First-principles data

boron monoarsenide in P6_3/mmc, uniaxial strain ε = +1.5% along [11-20] by rev-vdW-DF2 (remark: without LO-TO splitting) => highest zone-center phonon frequency 807 cm⁻¹ [lab value: unstrained BAs (zinc blende, F-43m): highest zone-centre phonon = 698 cm⁻¹ (single crystal, 294 K, Raman spectroscopy)]
alpha-MgH2 in P42/mnm by GGA-PBEsol (remark: without LO-TO splitting) => highest zone-center phonon frequency 1485 cm⁻¹
FeNi in Pm-3m by PET-OMat-S (machine-learned potential) (remark: without LO-TO splitting) => highest zone-center phonon frequency 223 cm⁻¹
ordered Ta0.5Nb0.5C in R-3m by GGA-PBE (remark: without LO-TO splitting) => highest zone-center phonon frequency 653 cm⁻¹
GaGe in F-43m by GGA-PBE (remark: without LO-TO splitting) => highest zone-center phonon frequency 188 cm⁻¹
Sn2GeCdO4, sheet by r²SCAN (remark: without LO-TO splitting) => highest zone-center phonon frequency 552 cm⁻¹
wurtzite CdS in P63mc, +3% uniaxial strain along [11-20] by GGA-PBEsol (remark: without LO-TO splitting) => highest zone-center phonon frequency 295 cm⁻¹ [lab value: CdS (F-43m): highest zone-centre phonon = 246 cm⁻¹ (film, 4.1 nm, 100 K, in situ resonant Raman)]
Mo3WS6Se2 in Pmm2 by GFN1-xTB (tight binding) (remark: doubtful: it relaxed to a cell whose proportions differ from the given one's by over 8%; without LO-TO splitting) => highest zone-center phonon frequency 423 cm⁻¹
CaFCl in F-43m by LDA (remark: without LO-TO splitting) => highest zone-center phonon frequency 280 cm⁻¹
HfTiCN in P4/mmm by PET-OMAD-S (machine-learned potential) (remark: without LO-TO splitting) => highest zone-center phonon frequency 628 cm⁻¹
SnSi3C2Ge2 in P3m1 by GGA-PBEsol (remark: without LO-TO splitting) => highest zone-center phonon frequency 716 cm⁻¹
YGaAl2N4 in Pm by MACE-MPA-0 (machine-learned potential) (remark: without LO-TO splitting) => highest zone-center phonon frequency 702 cm⁻¹